When GeF4 [I-43m] (at 2 GPa) is calculated with rev-vdW-DF2, the computed energy gap is 4.9 eV. When orthorhombic InZr6Hf [Amm2] (+1.6% strain applied along the [001] axis) is calculated with r²SCAN+SOC, the density of states within about 0.4 eV of the Fermi energy is 1.167 states/eV per atom. Measurements on unstrained PtV3 (Pm-3n) find a volume of 13.95 Å³/atom (diffraction). When A15 PtV3 (-2% strain applied along the [111] axis) is calculated with MACE-MPA-0 (machine-learned potential), the mean atomic volume is 14 A^3/atom. When hexagonal Al2Au3Sr [P6/mmm] is calculated with GGA-PBEsol, the incompressibility is 92 GPa. When Al3In3P2As3Sb [Pmm2] is calculated with r²SCAN, the computed minimum direct band gap is 1.006 eV. We ran r²SCAN+rVV10 on CdI2-type stannic selenide (biaxial ε∥ = -0.75%, (10-10) plane) and found that its directionally averaged hole effective mass (harmonic mean) is 0.830 m0, its E(ε) − E(0) is 0.752 meV/atom and its mean in-plane stress (negative in compression) is -0.581 GPa. When triclinic C6H12P2O8 [P-1] is calculated with rVV10, the mean atomic volume is 11 A^3/atom. We ran SCAN on monoclinic Zn2CuCdO4 [P2/m] (remark: doubtful: it includes the strain energy of another functional's geometry) and found that its formation energy from the elements is -1.2 eV/atom. We ran WC on orthorhombic AuK4I2Cl [Imma] (remark: doubtful) and found that its directionally averaged hole effective mass (harmonic mean) is 1.971 m0. When tetragonal MnGaCu2Se4 [I-42m] is calculated with HSE, the net magnetization is 0.5 μB per atom. When SnS2 (berndtite, P-3m1) is measured, the bulk modulus is 29 GPa (single crystal, linear P-V fit to 5 GPa, static compression). When rhombohedral stannic sulfide [R-3m] is calculated with rev-vdW-DF2, the incompressibility is 34 GPa. When monoclinic FeHf5 [C2/m] is calculated with GGA-PBEsol, the density of states within about 0.2 eV of the Fermi energy is 1.075 states/eV per atom. We ran PET-OMAD-S (machine-learned potential) on tetragonal Al5SiS4 [I4/m] and found that its GH is 37.50 GPa, its Hill-averaged Young's modulus is 93.12 GPa, its C11 is 113.2 GPa, its C12 is 29.18 GPa, its C13 is 28.03 GPa and its C33 is 146.8 GPa. We ran r²SCAN on rhombohedral Cu2Ru3 [R-3m] and found that its computed energy gap is 0.0 eV. We ran vdW-DF-C09 on orthorhombic Au2ZnRh2Y3 [Ama2] (sheared by +4.5% between the [100] and [001] axes) and found that its density of states within about 0.4 eV of the Fermi energy is 0.594 states/eV per atom. Experimentally, Ru2Np (Fd-3m) has a volume of 17.20 Å³/atom (diffraction). We ran r²SCAN on cubic Ru2Np [Fd-3m] (remark: doubtful) and found that its mean atomic volume is 18 A^3/atom. When rhombohedral Al2Ga3P4As [R3m] is calculated with r²SCAN, the effective mass of electrons is 0.36 m0. We ran r²SCAN on tetragonal RhCuZrMg [P-42m] and found that its density of states within about 0.4 eV of the Fermi energy is 0.586 states/eV per atom, its GH is 42.27 GPa, its Hill-averaged Young's modulus is 113.6 GPa, its C11 is 161.9 GPa, its C12 is 105.4 GPa and its C13 is 97.74 GPa. As measured, C8H4N2 (P21/c) at ambient pressure has a volume of 11.77 Å³/atom (293 K, diffraction). We ran HSE06+D3 on monoclinic C8H4N2 [P2_1/c] (P = 1.5 GPa) and found that its mean atomic volume is 10 A^3/atom. We ran BEEF-vdW on trigonal Co7Al2Ru3 [P3m1] and found that its net magnetization is 0.6 μB per atom. When rhombohedral Pd7Mn [R-3m] is calculated with r²SCAN, the net magnetization is 0.1 μB per atom. When orthorhombic GaAlLi2K4P4 [I222] (biaxial ε∥ = +1.5%, (001) plane) is calculated with GGA-PBEsol, the effective mass of electrons is 0.65 m0. When BaTiRuO6 [P-31c] is calculated with GGA-PBEsol, the density of states within about 0.4 eV of the Fermi energy is 0.402 states/eV per atom, the spin polarisation of the electronic states near the Fermi level is 70.63 %, the highest spin moment of any atom is 1.284 μ_B and the energy relative to the P312 ordering is -0.042 meV/atom. We ran r²SCAN on Gd2O2Te [I4/mmm] and found that its highest spin moment of any atom is 6.755 μ_B.